DFT-HSE06 predicts that Y₂GeI₂ in R3̄m has a computed least direct gap of 1.02 eV.
DFT-r2SCAN gives GaInPdTe₄ in I4̄ an electronic permittivity of 11.76.
r²SCAN+rVV10 gives Y₂CaSe₄ in Cmmm a net magnetic moment of 0.00 μB/atom.
DFT-HSE06 gives Ti₂K₂O₅ in C2/m a computed least direct gap of 5.20 eV, a density of 2.99 g/cm³ and an energy above competing phases of -15 meV/atom.
DFT-r2SCAN predicts that VRb₂OF₅ in I4mm has a computed Kane energy of the transition across the least direct gap of 0.00 eV.
DFT-r2SCAN predicts that TcAs in Pnma has a density of 9.40 g/cm³, an energy above competing phases of 30 meV/atom, a cohesive energy of 4.80 eV/atom and a states at Fermi level of 0.90 per eV per atom.
DFT-r2SCAN predicts that theta-Al₂O₃ in C2/m has an electronic permittivity of 2.97, a lowest optical vibration at Γ of 198 cm⁻¹ and a highest vibration at Γ, with the longitudinal shift of 961 cm⁻¹. Measurements on Al2O3 (phase not stated) find an electronic permittivity of 3.1 (square of refractive index).
DFT-r2SCAN gives Ag₇Pd₂Pr in P4/mmm (remark: 4f moments left out) a net magnetic moment of 0.00 μB/atom.
DFT-PBEsol gives CaLiGe₂ in Pnma a density of 3.91 g/cm³ and a states at Fermi level of 0.33 per eV per atom.
r²SCAN+rVV10 gives La3Si3F2 in Cmcm (remark: the magnetic order is undecided) a net magnetic moment of 0.09 μB/atom.
DFT-PBEsol predicts that B20 RhGe has a phonon-limited resistivity at 300 K of 65.5 μΩ cm. Experimentally, it has a resistivity of 150 μΩ cm (300 K).
DFT-r2SCAN predicts that K3BaMgSn in P3m1 has a density of 1.88 g/cm³, an energy above competing phases of 67 meV/atom, a cohesive energy of 1.88 eV/atom and a states at Fermi level of 0.38 per eV per atom.
DFT-r2SCAN predicts that BeNb₂Ge in P2₁/m has a logarithmic mean energy of the phonons that couple of 22.8 meV and a product of λ and the phonons' mean square energy in r2SCAN of 150 meV².
r²SCAN+rVV10 predicts that InSiHS in P2₁/m has a mean hole mass within the layers of 1.22 mₑ.
DFT-HSE06 gives Nb₉O₂₅P in I4̄ a computed band gap of 3.69 eV.
r²SCAN+rVV10 predicts that ThCN in C2/m has a density of 8.53 g/cm³, an energy above competing phases of 46 meV/atom and a cohesive energy of 7.48 eV/atom.